## Bi<sub>4</sub>Ga<sub>4</sub>CdPt (No. 21), at p = 4.5 GPa
DFT-PBE results
atomic volume: 25 Å3/atom

## Ni<sub>4</sub>FeLa (No. 187), (0001) biaxial strain, ε = +2.25%
MACE-MPA-0 (machine-learned potential) results
atomic volume: 15 Å3/atom

## β-Y2Si2O7 (C2/m), +0.75% biaxial strain in the (100) plane
PET-OMat-S (machine-learned potential) results
atomic volume: 13 Å3/atom
measured: unstrained Y2Si2O7 (C2/m): volume = 12.92 Å³/atom (280 K, diffraction)

## B2 RuV
DFT-PBE results
atomic volume: 14 Å3/atom
measured: volume = 13.50 Å³/atom (diffraction)

## MoSi2-type Pd<sub>2</sub>Hf, (001) biaxial strain, ε = +2.4%
WC results
atomic volume: 17 Å3/atom

## ZrSr<sub>2</sub>O<sub>4</sub> (No. 55), (010) biaxial strain, ε = +0.5%
MACE-MPA-0+D3(BJ) (machine-learned potential) results
atomic volume: 15 Å3/atom

## ScSbSeTe<sub>2</sub> (No. 12)
PBE+D3(BJ) results
atomic volume: 28 Å3/atom

## CdSnO3 (R32), +3% biaxial strain in the (11-20) plane
DFT-PBE results
atomic volume: 14 Å3/atom

## Hf2TiMoN4 (P4mm), at 9 GPa
DFT-PBE results
atomic volume: 11 Å3/atom

## AlGa<sub>2</sub>As<sub>3</sub> (No. 44), (001) biaxial strain, ε = -2%
PET-OMAD-S+D3(BJ) (machine-learned potential) results
atomic volume: 22 Å3/atom

## WNbO<sub>5</sub> (No. 38)
PET-OMat-S (machine-learned potential) results
atomic volume: 14 Å3/atom

## Ga<sub>4</sub>Se<sub>3</sub>S (No. 156)
DFT (LDA) results
atomic volume: 23 Å3/atom

## W<sub>2</sub>TeMoO<sub>12</sub> (No. 47)
DFT-r2SCAN results
atomic volume: 14 Å3/atom

## TaWMo2Se8 (Pmm2), +2.25% biaxial strain in the (010) plane
r2SCAN+D3(BJ) results
atomic volume: 22 Å3/atom

## VCo<sub>2</sub>Si<sub>6</sub> (No. 164)
PET-OMat-S (machine-learned potential) results
atomic volume: 14 Å3/atom

## hexagonal close-packed metallic lead
DFT-PBEsol results
atomic volume: 30 Å3/atom
measured: volume = 29.31 Å³/atom (diffraction)